Computed values

| crystal | space group | functional | calculated band gap [eV] | measured |
|---|---|---|---|---|
| AcSb | Fm-3m | HSE06 hybrid DFT | 0.10 | - |
| Cs3AsO3 | R-3c | r2SCAN0 | 4.15 | - |
| Ba2Mg(BO3)2 | R-3m | HSE06 hybrid DFT | 6.72 | - |
| Ir9HgAl8 | P4/nmm | r2SCAN meta-GGA | 0.00 | - |
| Ba3TiNb32O56 | Pm | r2SCAN meta-GGA | 0.36 | - |
| KInO2 | Pna21 | HSE06 hybrid DFT | 3.36 | - |
| Bi4Sc3InO16 | P2 | r2SCAN meta-GGA | 1.30 | - |
| GaSi2As | R3m | HSE06 with spin-orbit coupling | 1.21 | - |
| BaLa2Sn2Se | Pmmn | r2SCAN+rVV10 | 0.00 | - |
| zinc tin phosphide | R3m | r2SCAN+rVV10 | 0.14 | ZnSnP2 (chalcopyrite, I-42d): band gap 1.6 eV |
| Ag2BeSiTe4 | I-4 | HSE06 hybrid DFT | 1.70 | - |
| NaMoAs | R-3 | HSE06 hybrid DFT | 0.00 | - |
| Ti7WC8 | P4332 | r2SCAN meta-GGA | 0.00 | - |
| KRu4Ga2As2 | I4/mmm | HSE06 hybrid DFT | 0.00 | - |
| Ba3Ca4H12BrCl | I4mm | HSE06 hybrid DFT | 1.34 | - |
| MgHgGeSiAsP3 | P1 | DD-r2SCANH with spin-orbit coupling | 1.99 | - |
| Ca3MgTe4O16 | P2 | DD-RSH-CAM with spin-orbit coupling | 6.14 | - |
| L12 Ni3Pt | Pm-3m | r2SCAN meta-GGA | 0.00 | - |
| ThAuIn | F-43m | r2SCAN meta-GGA | 0.27 | - |
| sapphire (aluminium oxide) | - | HSE06 hybrid DFT | 8.14 | band gap 8.8 eV (α, direct) |
| NiHf7Ge16O48 | P2 | r2SCAN meta-GGA | 1.29 | - |
| BeGaSiBN4 | I-4 | HSE06 hybrid DFT | 4.77 | - |
| ZnBe3O4 | I-42m | evGW0 | 7.92 | - |
| Bi8Ge3O18 | P1 | HSE06 hybrid DFT | 3.63 | - |